DFT results

Calculations on GaAlAsSb (P3m1) ((0001) plane strained biaxially by -0.8%) with GW (G0W0@PBE) yield a calculated E<sub>g</sub> (direct) of 0.848 eV.
Calculations on CsLaAsCl (R3m) with PBE0@PBE yield a calculated E<sub>g</sub> (direct) of 3.041 eV.
In experiments on Y2O3 (cubic, Ia-3), the band gap is 5.6 eV. Calculations on A-type yttrium oxide (P-3m1) with DFT (PBEsol) yield a calculated E<sub>g</sub> (direct) of 4.402 eV.
With rVV10, we obtain for Sn2BiTaO6 (Pmm2) a calculated E<sub>g</sub> (direct) of 1.644 eV.
Calculations on Li<sub>2</sub>TaSbO<sub>6</sub> (R3) with DFT (PBE) yield a calculated E<sub>g</sub> (direct) of 3.151 eV.
Experimentally, CsI (Pm-3m) has a band gap of 6.3 eV (B2 (CsCl-type)). With DFT (r2SCAN), we obtain for CsCl-type CsI (Pm-3m) a calculated E<sub>g</sub> (direct) of 4.579 eV.
With DFT (LDA), we obtain for MgZnGe<sub>2</sub>O<sub>6</sub> (R3) (uniaxial strain ε = +1.2% along [11-20]) a calculated E<sub>g</sub> (direct) of 2.997 eV.
When Cd0.5Zn0.5S0.5Se0.5 (wurtzite, P63mc) is measured, the band gap is 2.45 eV (film, 300 K, optical transmission). Calculations on CdZnSSe (P3m1) (cell parameters taken from HgZnSSe) with PBE+D3(BJ) yield a calculated E<sub>g</sub> (direct) of 1.305 eV.
Calculations on the scandium tantalum vanadium oxide Sc<sub>2</sub>TaVO<sub>8</sub> (I-4) with r2SCAN+rVV10 yield a calculated E<sub>g</sub> (direct) of 2.862 eV.
Calculations on Cd<sub>2</sub>Zn<sub>3</sub>SeTe<sub>4</sub> (R3m) with LDA+U yield a calculated E<sub>g</sub> (direct) of 0.415 eV.
Calculations on the magnesium zinc selenide MgZnSe<sub>2</sub> (P-4m2) with DFT (LDA) yield a calculated E<sub>g</sub> (direct) of 1.757 eV.
Calculations on sodium tetrachloroindate (NaInCl<sub>4</sub>) (R-3m) (at a pressure of 4.5 GPa) with DFT (LDA) yield a calculated E<sub>g</sub> (direct) of 2.530 eV.
Calculations on the magnesium cadmium zinc sulfide Mg<sub>2</sub>CdZn<sub>3</sub>S<sub>6</sub> (P3m1) with PBE+D3(BJ) yield a calculated E<sub>g</sub> (direct) of 1.834 eV.
With DFT (LDA), we obtain for MgGeZn2O4 (Cm) a calculated E<sub>g</sub> (direct) of 1.860 eV.
Calculations on an ultrathin sheet of GST124 (GeSb<sub>2</sub>Te<sub>4</sub>) with HSE06@PBE yield a calculated E<sub>g</sub> (direct) of 0.913 eV.
With GFN1-xTB (tight binding), we obtain for the hafnium zirconium selenide HfZr<sub>3</sub>Se<sub>8</sub> (P-43m) (at a pressure of 0.5 GPa) a calculated E<sub>g</sub> (direct) of 0.471 eV.